DFT results

In experiments on unstrained NbS2 (P63/mmc), the band gap is 0 eV (a metal, no gap). Within HSE06+D3(BJ), 2H-niobium(IV) sulfide (+6.75% shear strain between [1-100] and [0001]) is found to have a calculated bandgap energy of 0.0 eV. rhombohedral MgY4Zn2Al in R-3m was studied in PET-OMAD-S (machine-learned potential), where its cell volume per atom equals 23 Å3/atom. tetragonal MoCuAl in P4/nmm was studied in r2SCAN, where its calculated bandgap energy equals 0.0 eV. Within PBEsol, orthorhombic RbBa2TaO5 in Immm (-1.6% biaxial strain in the (010) plane) is found to have a cell volume per atom of 17 Å3/atom. trigonal Hf2SnSSe5 in P3m1 (+2.4% uniaxial strain along [11-20], other dimensions held) was studied in rVV10 (remark: without LO-TO splitting), where its highest phonon wavenumber at q = 0 (without LO–TO splitting) equals 273 cm⁻¹. Within HISS, cubic VZn3 in Fm-3m is found to have an electronic density of states near the Fermi level (within about 0.2 eV) of 0.176 states/eV per atom and a DOS spin polarization near EF of -5.15 %. rhombohedral In2Ga3N3Bi2 in R3m was studied in r²SCAN+SOC, where its cell volume per atom equals 19 Å3/atom. Cu2NiZrO4 in P2/m was studied in HSE06, where its electron band mass equals 0.67 m₀. NaPH2 in Imm2 was studied in PBEsol (remark: without LO-TO splitting), where its highest phonon wavenumber at q = 0 (without LO–TO splitting) equals 2249 cm⁻¹. Within PBEsol, tetragonal Mg4Mn4Si3Ge in I4mm (+1% uniaxial strain along [110]) (remark: not the ground state; without LO-TO splitting) is found to have a highest phonon wavenumber at q = 0 (without LO–TO splitting) of 376 cm⁻¹. rhombohedral Pd3IrGeSi3 in R3 was studied in PET-OMat-S (machine-learned potential), where its cell volume per atom equals 15 Å3/atom. hcp Mg in P63/mmc (-2.4% uniaxial strain along [11-20]) was studied in PBEsol, where its electronic density of states near the Fermi level (within about 0.2 eV) equals 0.402 states/eV per atom, its mean Fermi speed equals 9.347 10⁵ m/s, its directionally averaged bare plasma frequency equals 7.705 eV, its (ρλ)_avg over directions equals 9.698 10⁻¹⁶ Ω m², its strain energy equals 2.236 meV/atom and its uniaxial stress (tension positive) equals -1.007 GPa. Within PBEsol, orthorhombic RuCuAl in Cmcm is found to have a cell volume per atom of 13 Å3/atom. orthorhombic HfMoGe in Pnma (+4.5% biaxial strain in the (100) plane) was studied in AM05, where its calculated bandgap energy equals 0.0 eV. tetragonal GdTeCl in P4/nmm was studied in SevenNet-l3i5 (machine-learned potential), where its cell volume per atom equals 27 Å3/atom. orthorhombic Rb3InP2 in Ibam was studied in r2SCAN, where its electron band mass equals 0.18 m₀.